Formula	Symmetry	Case	Method	Theoretical band gap [eV]	observed
WMoS4	P-6m2	+2% uniaxial strain along [11-20]	rev-vdW-DF2	0.83	unstrained WMoS4 (alloy, P63/mmc): band gap = 1.4 eV (photoluminescence at ambient conditions)